crystal, space group, system, theory, result, measured
Nb2TaAu2, #139, -, HSE06 hybrid DFT, DOS near EF (about ±0.2 eV) 0.512 states/eV per atom; Voigt–Reuss–Hill shear modulus 71.58 GPa; VRH Young's modulus 191.6 GPa; elastic stiffness coefficient c11 268.7 GPa; elastic stiffness coefficient c12 183.2 GPa; elastic stiffness coefficient c13 145.7 GPa, -
W3MoSi8, #65, -, r2SCAN meta-GGA, DOS near EF (about ±0.4 eV) 0.101 states/eV per atom, -
C18H18Br2N2O2, #2, at 1 GPa, HSE06+D3(BJ), average volume per atom 9.5 A^3/atom, "C18H18Br2N2O2 (P-1) at ambient pressure: volume 10.70 Å³/atom (296 K, diffraction)"
HfZrSnO6, #156, -, DFT-LDA, calculated band gap 2.70 eV, -